Computed values

crystal & symmetry & system & method & remark & result & observed \\
\hline
IrPdGe4 & P4/mmm & on the lattice of IrNiGe4 & LDA (VWN) & - & theoretical E_gap 0.00 eV & - \\
YPt2Pd & Cmmm & - & BEEF-vdW & - & density of states within about 0.4 eV of the Fermi energy 0.691 states/eV per atom & - \\
Rh3Sc & No. 221 & - & DFT (PBEsol) & - & heat of formation -0.61 eV per atom & formation enthalpy = -206.8 kJ/mol (powder, direct synthesis calorimetry) \\
HgTlBiSnBr4 & Cm & - & r2SCAN meta-GGA & - & mean distance between the bismuth site and the 5 closest atoms 3.119 angstrom & - \\
ordered Sc0.5In0.5N & No. 12 & - & DFT (PBEsol) & without LO-TO splitting & highest-frequency Γ mode without LO–TO splitting 584 1/cm & - \\
AgCu2C3N3S3 & No. 8 & - & DFT (PBEsol) & - & mean electronic dielectric constant ε_∞ 4.611; isotropically averaged refractive index n(λ → ∞) 2.147 & - \\
Ga2B2AsBi3 & C2 & - & DFT-LDA & - & V/N 23.0 Å^3/atom & - \\
ordered Rb0.5Li0.5I & No. 71 & - & DFT (PBEsol) & - & heat of formation -1.50 eV per atom & - \\